Calculated properties

At the PET-OMat-S (machine-learned potential) level, Hg₂ZnSTe₂ (space group P3m1) shows a minimum optical phonon frequency ω_min at the Γ point (imaginary modes negative) of 17.72 cm-1.
At the PET-OMat-S (machine-learned potential) level, FePt₂Ni₅ (space group P4/mmm) shows a second-order elastic constant C44 of 126.5 GPa, a Hill-averaged Poisson ratio of 0.207, a longitudinal sound velocity v_l (polycrystalline) of 4.530 km/s, an isotropic aggregate V_S of 2.754 km/s and a θ_D from elastic constants of 393.6 K.
According to DFT-LDA, HgZnSe₂ (space group P3m1) has an atomic volume of 25 A^3/atom.
At the GGA-PBEsol level, CdAg (space group Pm-3m) shows a calculated density of 10.12 g cm⁻³, a mean NN distance of 2.864 Å, a cell parameter a of 3.307 Å and an average distance from the Cd site to its 8 nearest neighbors of 2.864 Å. Experimentally, CdAg (Pm-3m) has a = 3.332 Å (β, CsCl type).
According to rSCAN, KLaHfTiO6 (space group F-43m) has a theoretical minimum direct band gap of 2.833 eV.
According to PET-OMat-S+D3(BJ) (machine-learned potential), Ga₂AlPAs₂ (space group Imm2) has an atomic volume of 22 A^3/atom.
At the MACE-MPA-0 (machine-learned potential) level, ScGaAl₂N₄ (space group Pm) shows a formation energy of -1.2 eV atom⁻¹.
According to GGA-PBEsol, TaAg₃ (space group Pm3̄m) has a calculated density of 12.22 g cm⁻³, a mean NN distance of 2.894 Å, a cell parameter a of 4.093 Å and an average distance from the Ag site to its 12 nearest neighbors of 2.894 Å.
At the GGA-PBEsol level, an ultrathin sheet of InGaTe₂ (remark: without LO-TO splitting) shows a highest Γ-point phonon frequency of 246 cm-1.
At the GGA-PBE level, GaNbO4 (space group Cmmm) (+0.5% biaxial strain in the (001) plane) shows an atomic volume of 11 A^3/atom. As measured, unstrained GaNbO4 (C2) has a volume of 12.59 Å³/atom (diffraction).
At the PET-MAD-S 1.6 (machine-learned potential) level, BaAl2HfO6 (space group P4/mmm) (at 20 GPa) shows an atomic volume of 10 A^3/atom.
According to GGA-PBE, zirconium orthogermanate (space group P4̄m2) has a formation energy of -2.3 eV atom⁻¹.